First-principles data

[r2SCAN+rVV10] zinc tellurite (ZnTeO3) (Pnma): cell volume per atom = 12 Å3/atom [experiment: ZnTeO3 (Pbca): volume = 14.46 Å³/atom (diffraction)]
[r2SCAN+rVV10] Nb2Bi2O (I4/mmm): shear elastic modulus = 37 GPa, elastic modulus = 92 GPa
[r2SCAN] MgNi2Ga (Fm-3m): cell volume per atom = 13 Å3/atom
[r2SCAN] Ti5Si2Te2 (Cmce): weighted surface energy of the Wulff shape = 0.57 J m⁻², area fraction of the dominant facet family in the Wulff shape = 72 %, Wulff shape flatness = 4.79, elongation of the equilibrium crystal shape = 1.03, particle sphericity from the Wulff construction = 0.62, formation energy of a 5 nm nanoparticle = -0.662 eV atom⁻¹
[HSE06] Hg2Mo3I7Br (P-1): calculated band gap E_g = 2.2 eV
[PET-MAD, on structures that it relaxed and DFT didn't] FeCoAlSi (F-43m), (110)-oriented surface (remark: on (110), O next to Al and Fe, H to Al, Co and Fe): MLIP energy of adjacent coadsorbed H2O fragments (MLIP-relaxed structures) = -0.93 eV
[r2SCAN] T′-phase neodymium copper oxide, (001)-oriented surface, on: anion: adsorption energy of atomic hydrogen on a surface anion = -1.73 eV
[r2SCAN+U] Li3Mg2Cr3Si4O16 (C2/m), neutral v_O center: change in total cell magnetization due to one vacancy = 0.00 Bohr magnetons
[r2SCAN] Zr2TiNi2 (Pnnm): mass density = 6.87 g/cc, energy relative to the most stable decomposition products = 54 meV/atom, atomization energy per atom = 5.39 eV atom⁻¹, electronic DOS g(E_F) = 0.83 per eV per atom
[r2SCAN] WReAlSi3 (Amm2): K_0 = 229 GPa
[r2SCAN] HfTa2C3 (Immm): heat of formation = -0.8 eV atom⁻¹
[r2SCAN+rVV10] Hg3Sb2O2F12 (R-3m): heat of formation = -2.0 eV atom⁻¹
[r2SCAN+rVV10] CuBTe (Fm-3): cell volume per atom = 22 Å3/atom
[r2SCAN] UOs2SiC (Cmcm): maximum local magnetic moment = 1.96 Bohr magnetons, magnetic polarization J = 0.00 T, Fermi-level spin polarization magnitude = 0.00 %, energy gain of the FM state over the most stable alternative spin configuration = -32 meV per magnetic atom
[r2SCAN] BaGdFe3B3F (P4/nmm): heat of formation = -0.8 eV atom⁻¹
[r2SCAN+rVV10] Zr2As (P4/nmm): cell volume per atom = 21 Å3/atom
[r2SCAN] orthorhombic SrSnO3 (Pnma): mass density = 6.37 g/cc, energy relative to the most stable decomposition products = -39 meV/atom, atomization energy per atom = 5.20 eV atom⁻¹ [experiment: density = 6.56 g/cm³ (orthorhombic, powder, X-ray density)]
[r2SCAN] V2ReN3 (P-6m2): mass density = 10.15 g/cc, energy relative to the most stable decomposition products = 218 meV/atom, atomization energy per atom = 5.92 eV atom⁻¹, electronic DOS g(E_F) = 0.50 per eV per atom
[r2SCAN+rVV10] Ba2Ga (Pnma), (011)-oriented surface: E_surf = 0.6 J m⁻²
[r2SCAN] Pd3Pb3Bi4 (P4/m), (001) surface: E_surf = 0.5 J m⁻²
[HSEsol] K24Bi7AuCl48 (P-1): cell volume per atom = 31 Å3/atom
[r2SCAN+U] MoTeO6 (P21/c): calculated direct gap E_g^dir = 2.30 eV
[RPBE] ScPtAu8 (P4/m), (121)-oriented surface: RPBE molecular adsorption energy of O2 = -1.72 eV
[HSE06] MgAl2SnN4 (I-4): calculated band gap E_g = 3.4 eV